First-principles data

| Crystal | Symmetry | System | observed | Method | Average volume per atom [Å3/atom] |
|---|---|---|---|---|---|
| Co2AgS4 | Fd-3m | P = 2.5 GPa | - | PET-OMAD-S (machine-learned potential) | 15.5 |
| trimagnesium diphosphide (Mg3P2) | C2/m | -1.6% (001) biaxial strain | unstrained Mg3P2 (Pn-3m): volume 20.75 Å³/atom (diffraction) | SevenNet-0 (machine-learned potential) | 19.8 |
| TiNbNi2Al4 | Pmm2 | - | - | PET-OMat-S (machine-learned potential) | 14.6 |
| BaCrS2 | P4/nmm | - | - | TM | 23.5 |